Computed values

LiGeBr₃ in R3c
functional: r2SCAN+rVV10
volume: 27.6 Å³/atom

Bi2Te3 in R-3m
functional: GGA-PBE
ΔHf: -0.24 eV atom⁻¹
experiment: formation enthalpy = -77.4 kJ/mol, or -0.16 eV/atom (298 K)

Pa3Tc3Ga8 in Immm
functional: r²SCAN
transport spin polarization (negative if minority spins dominate): -16 %
minimum plasma energy ħω_p over all directions: 2.08 eV
maximum plasma frequency over all directions: 2.67 eV
ρλ: 27.9 10⁻¹⁶ Ω m²
ρ × λ (best axis): 21.0 10⁻¹⁶ Ω m²
resistivity × electron MFP, worst axis: 34.3 10⁻¹⁶ Ω m²

potassium silanide in R3m
functional: r²SCAN
net spin moment: 0.00 Bohr magnetons per atom

Lu2CdO2Br4 in P-3m1
functional: r²SCAN
highest Γ-point phonon frequency without LO–TO splitting: 544 1/cm
Raman shift of the strongest line from 120 to 400 cm⁻¹: 150 1/cm
differential Raman cross-section per unit volume of the most intense peak between 120 and 400 cm⁻¹: 207.8 10⁻⁹ per cm and steradian
total Raman efficiency S_tot in the 120–400 cm⁻¹ window without LO lines: 234.8 10⁻⁹ per cm and steradian
integrated intensity of the strongest Raman peak between 120 and 400 cm⁻¹ relative to the whole spectrum: 41 %

lithium indium germanide (Li₂InGe) in Fm3̄m
functional: r²SCAN
volume: 17.1 Å³/atom

rubidium europium sulfide (RbEuS₂) in R3̄m
functional: r²SCAN
mass density: 4.31 g/cm3
E_hull (compound itself excluded from the hull): 32 meV atom⁻¹
E_coh: 4.04 eV atom⁻¹
DOS(EF): 0.66 per eV per atom

lead cadmium iodide (PbCdI₄) in P2/m
functional: vdW-DF-cx
volume: 38.5 Å³/atom

cubic calcium metasilicate perovskite
functional: r²SCAN
ΔHf: -3.08 eV atom⁻¹
experiment: CaSiO3 (wollastonite, P-1): formation enthalpy = -1633.2 kJ/mol (298 K)

Li-Mg-Hg compound LiMg₂Hg₂ in P4/mbm
functional: r2SCAN, for the best-conducting or the mean polarisation
lowest plasmon energy for the most conductive or the average polarisation: 8.78 eV

scandium niobium carbide (Sc₂NbC₂) in P3m1
functional: r2SCAN+rVV10
volume: 14.6 Å³/atom

TlBAs2 in I-42d
functional: PBEsol, harmonic
lowest Γ-point optical phonon frequency (PBEsol, negative if imaginary): 50 1/cm
ω_max(Γ) (PBEsol, no NAC): 555 1/cm
lowest phonon frequency at cell-doubling q-points (PBEsol, negative if imaginary): 39 1/cm
most negative imaginary-mode wavenumber calculated with the PBEsol functional (0 if none): 0 1/cm
highest lattice vibrational frequency ν_max at the PBEsol level: 568 1/cm
⟨ωph⟩ from PBEsol: 240 1/cm

Pd2AgH2 in P-3m1
functional: GGA-PBEsol
twice the first moment of the Eliashberg function α²F(ω): 1387 meV²
ω_log: 20.0 meV

Ac-Pt compound Ac₃Pt₅ in P6̄2m
functional: r²SCAN
mass density: 14.20 g/cm3
E_hull (compound itself excluded from the hull): 10 meV atom⁻¹
E_coh: 6.03 eV atom⁻¹
DOS(EF): 0.39 per eV per atom

alpha-palladium(II) chloride
functional: strained cells' levels (r2SCAN, without spin-orbit coupling)
deformation potential E_def of the valence band: 1.0 eV

NaIOF2 in Cmcm
functional: r2SCAN, of the electrons alone, at long wavelengths
refr. index: 1.815
birefringence magnitude: 0.697

technetium antimonide (TcSb₂) in Pnnm
functional: r²SCAN
mass density: 8.42 g/cm3
E_coh: 3.84 eV atom⁻¹
DOS(EF): 0.31 per eV per atom

InTi4N3 in P63/mmc
functional: GGA-PBEsol
transport spin polarization (negative if minority spins dominate): 0.0 %

lanthanum palladium hydride (LaPdH₃) in Pm3̄m
functional: r²SCAN
room-temperature resistivity: 58.3 uOhm cm

silicon diphosphide in Pnnm
functional: r²SCAN
mass density: 3.10 g/cm3
E_coh: 3.92 eV atom⁻¹
DOS(EF): 0.125 per eV per atom

ordered Mg₀.₂₅Hg₀.₂₅Cd₀.₅ in I4/mmm
functional: r²SCAN
volume: 21.5 Å³/atom

VO2F in P1
functional: at 0 K, r2SCAN
largest linear electro-optic coefficient at constant strain: 77.29 pm/V
clamped n³r along the optimal direction: 958.9 pm/V
largest clamped electro-optic figure of merit n³r/ε with ε along the field: 39.12 pm/V

Ni₃Si₇P₁₀ in P1, no spin
functional: r²SCAN
volume: 17.2 Å³/atom

ordered Ba₀.₅Sr₀.₂₅Ca₀.₂₅ in Fm3̄m
functional: isotropic Eliashberg theory in r2SCAN
isotropic Eliashberg Tc (r2SCAN): 0.0 K

Sc-Mg-Zr compound ScMgZr in P4mm
functional: r²SCAN
volume: 23.4 Å³/atom

Mg-Zr-Ni-Bi compound MgZrNi₂Bi₂ in Pmn2₁
functional: r2SCAN+rVV10
net spin moment: 0.00 Bohr magnetons per atom

barium silver arsenide (BaAg₂As₄) in I4/mmm
functional: r2SCAN+rVV10
volume: 25.9 Å³/atom

potassium zinc antimonide (KZnSb) in P6₃/mmc
functional: evGW0 from r2SCAN
minimum direct band gap (evGW0): 1.49 eV

chromium osmium arsenide (CrOsAs₄) in P2/m
functional: r²SCAN
average electron effective mass: 1.01 m_0

CsCl-type cesium fluoride in Pm3̄m
functional: r²SCAN
total (electronic + ionic) dielectric constant: 16.2
experiment: CsF (Fm-3m): static permittivity = 8.08 (293 K)

Na₅SbF₄ in P3̄m1
functional: r2SCAN+rVV10
ΔHf: -2.41 eV atom⁻¹

CsLaCu2Te3 in P31m, temperature: 300
functional: Boltzmann equation in PET-MAD, on a structure that the potential relaxed and DFT didn't
coherence fraction κC/κL at 300 K (MLIP, BTE): 15 %
relative contribution of four-phonon processes to the scattering of heat-carrying modes at 300 K, from the Boltzmann transport equation with a machine-learned potential: 8 %
phonon mean free path at 50% cumulative lattice thermal conductivity at 300 K (BTE, machine-learning potential): 17.6 nm